Simulation summary

[MACE-MPA-0+D3(BJ) (machine-learned potential)] wurtzite InSb (P6_3mc, No. 186): modulus of rigidity (Hill average) = 17.65 GPa, Hill-averaged Young's modulus = 46.73 GPa, C11 = 68.61 GPa, C12 = 38.84 GPa, C13 = 25.10 GPa, C33 = 81.77 GPa [lab value: InSb (F-43m): shear modulus = 23 GPa (isotropic average); InSb (zincblende, F-43m): Young's modulus = 61.9 GPa (isotropic polycrystal average)]
[SevenNet-l3i5 (machine-learned potential)] hexagonal Li2S (P6_3/mmc, No. 194): modulus of rigidity (Hill average) = 11.45 GPa, Hill-averaged Young's modulus = 31.41 GPa, Poisson's ratio (Hill) = 0.371, longitudinal acoustic velocity (polycrystalline average) = 5.612 km s⁻¹, polycrystalline shear wave velocity = 2.539 km s⁻¹, θD from the mean sound velocity = 351.1 K
[MACE-MPA-0 (machine-learned potential)] rhombohedral HfN5Nb2Ti2 (R3m, No. 160): modulus of rigidity (Hill average) = 123.1 GPa, Hill-averaged Young's modulus = 322.3 GPa, C11 = 444.7 GPa, C12 = 180.1 GPa, C13 = 227.1 GPa, C33 = 381.4 GPa
[MACE-MPA-0 (machine-learned potential)] orthorhombic HfNb2Si8Ta (Imm2, No. 44): modulus of rigidity (Hill average) = 90.67 GPa, Hill-averaged Young's modulus = 231.5 GPa, Poisson's ratio (Hill) = 0.276, longitudinal acoustic velocity (polycrystalline average) = 6.462 km s⁻¹, polycrystalline shear wave velocity = 3.592 km s⁻¹, θD from the mean sound velocity = 481.2 K
[SevenNet-l3i5 (machine-learned potential)] rhombohedral AlInO6Sc2 (R3, No. 146): modulus of rigidity (Hill average) = 80.24 GPa, Hill-averaged Young's modulus = 208.3 GPa, C11 = 306.5 GPa, C12 = 141.8 GPa, C13 = 105.9 GPa, C33 = 243.5 GPa
[PET-OMAD-S (machine-learned potential)] C15 TaV2: modulus of rigidity (Hill average) = 48.57 GPa, Hill-averaged Young's modulus = 133.6 GPa, C11 = 250.5 GPa, C12 = 142.6 GPa, C44 = 45.27 GPa, Poisson's ratio (Hill) = 0.375 [lab value: shear modulus = 47.8 GPa (10 K, resonant ultrasound spectroscopy), Poisson's ratio = 0.375 (300 K, resonant ultrasound spectroscopy); TaV2 (alloy, Im-3m): Young's modulus = 143.8 GPa (295 K, resonant ultrasound spectroscopy)]
[Stillinger-Weber (force field)] trigonal CdSe3Zn2 (P3m1, No. 156): modulus of rigidity (Hill average) = 29.74 GPa, Hill-averaged Young's modulus = 76.93 GPa, C11 = 114.4 GPa, C12 = 45.23 GPa, C13 = 36.55 GPa, C33 = 96.55 GPa
[EAM (force field)] monoclinic Fe2Ni8PdPt (P2/m, No. 10): modulus of rigidity (Hill average) = 64.85 GPa, Hill-averaged Young's modulus = 173.1 GPa, Poisson's ratio (Hill) = 0.334, longitudinal acoustic velocity (polycrystalline average) = 4.950 km s⁻¹, polycrystalline shear wave velocity = 2.470 km s⁻¹, θD from the mean sound velocity = 365.6 K
[PET-OMat-S (machine-learned potential)] Ti3VNi2Al6 (P2/m): modulus of rigidity (Hill average) = 58.01 GPa, Hill-averaged Young's modulus = 151.1 GPa
[SevenNet-0 (machine-learned potential)] monoclinic Ge4Ir2PdRu (Pm, No. 6) (remark: doubtful: it relaxed to a cell whose proportions differ from the given one's by over 8%): modulus of rigidity (Hill average) = 23.39 GPa, Hill-averaged Young's modulus = 66.28 GPa, Poisson's ratio (Hill) = 0.417, longitudinal acoustic velocity (polycrystalline average) = 3.790 km s⁻¹, polycrystalline shear wave velocity = 1.433 km s⁻¹, θD from the mean sound velocity = 191.8 K
[SevenNet-l3i5 (machine-learned potential)] In2SbAs (P-4m2): modulus of rigidity (Hill average) = 16.13 GPa, Hill-averaged Young's modulus = 42.82 GPa, C11 = 65.64 GPa, C12 = 25.15 GPa, C13 = 32.91 GPa, C33 = 58.49 GPa
[PBE] rhombohedral F4NaTl (R-3m, No. 166): modulus of rigidity (Hill average) = 24.74 GPa, Hill-averaged Young's modulus = 65.57 GPa, C11 = 100.9 GPa, C12 = 58.03 GPa, C13 = 40.58 GPa
[MACE-MPA-0 (machine-learned potential)] cubic CdO8Sc4Zn (F-43m, No. 216): modulus of rigidity (Hill average) = 58.04 GPa, Hill-averaged Young's modulus = 153.5 GPa, C11 = 195.0 GPa, C12 = 118.4 GPa, C44 = 76.71 GPa, Poisson's ratio (Hill) = 0.322
[PBEsol] rhombohedral CsF4Y (R-3m, No. 166): modulus of rigidity (Hill average) = 24.93 GPa, Hill-averaged Young's modulus = 64.82 GPa, C11 = 87.53 GPa, C12 = 44.52 GPa, C13 = 32.14 GPa
[PBEsol] galena (PbS) (Fm-3m): modulus of rigidity (Hill average) = 33.26 GPa, Hill-averaged Young's modulus = 84.33 GPa, C11 = 150.1 GPa, C12 = 15.75 GPa, C44 = 19.91 GPa, Poisson's ratio (Hill) = 0.268 [lab value: shear modulus = 33 GPa (cubic, 293 K, polycrystal average from single-crystal data), Young's modulus = 84 GPa (cubic, polycrystal, 293 K), C11 = 127 GPa (rock salt, 300 K), C12 = 29.8 GPa (cubic), C44 = 24.8 GPa (galena, single crystal, 298 K), Poisson's ratio = 0.27 (cubic, polycrystal, 293 K)]
[PET-OMat-S (machine-learned potential)] trigonal AsGa3NP (P3m1, No. 156): modulus of rigidity (Hill average) = 43.51 GPa, Hill-averaged Young's modulus = 110.3 GPa, C11 = 132.9 GPa, C12 = 50.69 GPa, C13 = 41.82 GPa, C33 = 179.9 GPa
[PBE] WZ AsIn (remark: doubtful): modulus of rigidity (Hill average) = 24.27 GPa, Hill-averaged Young's modulus = 62.51 GPa, C11 = 83.69 GPa, C12 = 37.35 GPa, C13 = 25.09 GPa, C33 = 99.14 GPa [lab value: AsIn (F-43m): shear modulus = 28 GPa, Young's modulus = 76 GPa (polycrystal)]
[PET-OMat-S (machine-learned potential)] hexagonal AgNi (P-6m2, No. 187): modulus of rigidity (Hill average) = 51.14 GPa, Hill-averaged Young's modulus = 135.6 GPa, C11 = 214.1 GPa, C12 = 105.7 GPa, C13 = 76.07 GPa, C33 = 227.0 GPa
[MACE-MPA-0 (machine-learned potential)] CsSnI2Br perovskite (P4/mmm): modulus of rigidity (Hill average) = 8.26 GPa, Hill-averaged Young's modulus = 21.52 GPa, C11 = 37.75 GPa, C12 = 5.93 GPa, C13 = 8.27 GPa, C33 = 43.28 GPa
[PBE] cubic O3SrTi (Pm-3m, No. 221), same cell size and shape as SrNbO3: modulus of rigidity (Hill average) = 83.10 GPa, Hill-averaged Young's modulus = 199.6 GPa, C11 = 202.8 GPa, C12 = 65.54 GPa, C44 = 94.42 GPa [lab value: unstrained O3SrTi (Pm-3m): Young's modulus = 285 GPa, C12 = 102 GPa (single crystal), C44 = 123.6 GPa (single crystal, 293 K, ultrasonic); unstrained O3SrTi (cubic perovskite, Pm-3m): shear modulus = 117 GPa, C11 = 316 GPa]
[PET-OMat-S (machine-learned potential)] tetragonal BePb2SrTi (P4/nmm, No. 129): modulus of rigidity (Hill average) = 21.74 GPa, Hill-averaged Young's modulus = 56.98 GPa, C11 = 67.59 GPa, C12 = 48.72 GPa, C13 = 32.97 GPa, C33 = 86.54 GPa
[PET-OMAD-S (machine-learned potential)] trigonal Ge3Si2Sn3 (P3m1, No. 156): modulus of rigidity (Hill average) = 27.34 GPa, Hill-averaged Young's modulus = 70.58 GPa, C11 = 95.03 GPa, C12 = 39.80 GPa, C13 = 31.57 GPa, C33 = 110.5 GPa
[SevenNet-0+D3(BJ) (machine-learned potential)] orthorhombic AlGaPSb (I2_12_12_1, No. 24): modulus of rigidity (Hill average) = 21.70 GPa, Hill-averaged Young's modulus = 58.79 GPa
[MACE-MPA-0 (machine-learned potential)] trigonal Cd2CuO4Zn (P3m1, No. 156): modulus of rigidity (Hill average) = 20.17 GPa, Hill-averaged Young's modulus = 56.87 GPa, C11 = 130.2 GPa, C12 = 87.57 GPa, C13 = 87.95 GPa, C33 = 162.7 GPa